- La7O6(O2)5 (C2/m, #12): HSE06 theoretical E_g 1.84 eV
- Ca16La7Sb8AsO48 (P1, #1): r2SCANh formation energy per atom -2.77 eV/atom
- CuBe3AlO5 (P6_3mc, #186): r²SCAN incompressibility 209 GPa
- HfNiP (Pnma), (210) surface, no spin: r²SCAN surface energy σ 1.55 J/m2
- KB5C (P4mm): r2SCAN+rVV10 incompressibility 158 GPa
- OsB2 (P6_3/mmc, #194): r²SCAN ρ 12.97 g/cm3, decomposition energy (negative if stable) 13 meV/atom, energy of cohesion 7.01 eV/atom, electronic DOS g(E_F) 0.31 per eV per atom [experimental value: OsB2 (orthorhombic, Pmmn): density = 12.83 g/cm³ (theoretical density)]
- RaHfN2 (P4/nmm, #129): r²SCAN formation energy per atom -1.46 eV/atom
- VIr4Be3 (0 1 1) surface (Pmmn, #59): r²SCAN surface energy σ 2.86 J/m2
- Al2SbAs (I-42d, #122): the study of doping limits (r2SCAN+rVV10, against HSE06's band edges) p-type pinning level E_pin − E_VBM -0.41 eV, n-type Fermi-level limit below E_C -0.29 eV, lower of the two doping limits, each measured into the gap from its band edge -0.41 eV
- AlN (3 3 1) surface (F-43m, #216): r²SCAN (remark: may be polar) surface energy σ 3.33 J/m2
- YScO3 (Pnma): G₀W₀@r2SCAN G0W0 onset of fast impact ionisation for electrons 9.4 eV, onset of fast hole impact ionization (II) in one-shot GW 15.9 eV, hot-electron lifetime 15 eV above the conduction band edge (G0W0) 0.80 fs, theoretical G0W0 band gap used for the impact ionization rates 7.15 eV [experimental value: YScO3 (phase not stated): band gap = 5.8 eV (film, co-sputtered on Ge)]
- L12 MgAg3 (Pm-3m, #221): r²SCAN theoretical E_g 0.00 eV
- Be2Co4Al2O11 (C2/c), (110) surface, no spin: PBEsol (remark: may be polar) surface energy σ 1.98 J/m2
- Ag2TeO3 (P2_1/c, #14): r²SCAN shear modulus 8 GPa, Young's modulus 23 GPa
- Zn2Zr7N10 (C2/m, #12): r²SCAN shear modulus 92 GPa, Young's modulus 236 GPa
- Ni7Co2O10 (P-1, #2): r2SCAN+U incompressibility 191 GPa
- PbYIO6 (P-31c, #163): HSE06 theoretical minimum direct band gap 3.25 eV
- Y2ThSiON4 (I4/mcm): G₀W₀@r2SCAN theoretical direct–fundamental quasiparticle gap difference (G₀W₀, electron–hole interaction neglected) 0.00 eV
- Pb6Y2HfSn2Te13 (P-1, #2): r2SCAN+rVV10 formation energy per atom -0.73 eV/atom
- Na2ScInSe4 (P2/m, #10): r²SCAN hydrogenic donor binding energy 32.2 meV, orbit radius of a donor electron in the hydrogenic model 14.1 angstrom, total (electronic + ionic) dielectric constant ε_0 for screening of a point charge 15.9
- LaBi6SbS12 (P2_1/m, #11): r2SCAN+rVV10 formation energy per atom -0.68 eV/atom
- Lu5Cu4Zr10N20 (Cm): r²SCAN ρ 7.74 g/cm3, decomposition energy (negative if stable) 87 meV/atom, energy of cohesion 6.39 eV/atom, electronic DOS g(E_F) 0.22 per eV per atom
- In2SnO5 (Pnma, #62): r²SCAN ρ 7.07 g/cm3, decomposition energy (negative if stable) 77 meV/atom, energy of cohesion 4.56 eV/atom
- Ti2Cr2ZnSi7 (2 6 -1) surface (C2/c, #15): r²SCAN WF 4.21 eV
- farringtonite (Mg3(PO4)2): r²SCAN formation energy per atom -2.85 eV/atom [experimental value: formation enthalpy = -3.014 eV/atom (powder, 298 K, tabulated thermochemical value)]
- Ti3N4 (Pm-3m): r2SCAN+rVV10 formation energy per atom -1.49 eV/atom
- YNbN2 (P63/mmc): HSEsol formation energy per atom -1.70 eV/atom
- Cu2HgGeSe2S2 (C2): r²SCAN formation energy per atom -0.34 eV/atom
- CrFeCo4Si2 (P4/mmm, #123): r²SCAN maximum local magnetic moment 3.01 μB, J_s 1.33 T, Fermi-level spin polarization magnitude 100 %, energy change from FM to the most stable non-FM ordering 93 meV per magnetic atom [experimental value: Co2Fe0.5Cr0.5Si (alloy, cubic L2_1 Heusler, Fm-3m): saturation moment per atom = 1.1 μB (5 K, vibrating sample magnetometry up to 50 kOe)]
- Li2PbW2TeO12 (P2/c, #13): r2SCAN+U decomposition energy (negative if stable) 15 meV/atom
- RbFeO3 (Pnma, #62): r²SCAN incompressibility 26 GPa
- Zr16O7N17 (P1, #1): r²SCAN ρ 5.75 g/cm3, decomposition energy (negative if stable) 39 meV/atom, energy of cohesion 7.08 eV/atom, electronic DOS g(E_F) 0.25 per eV per atom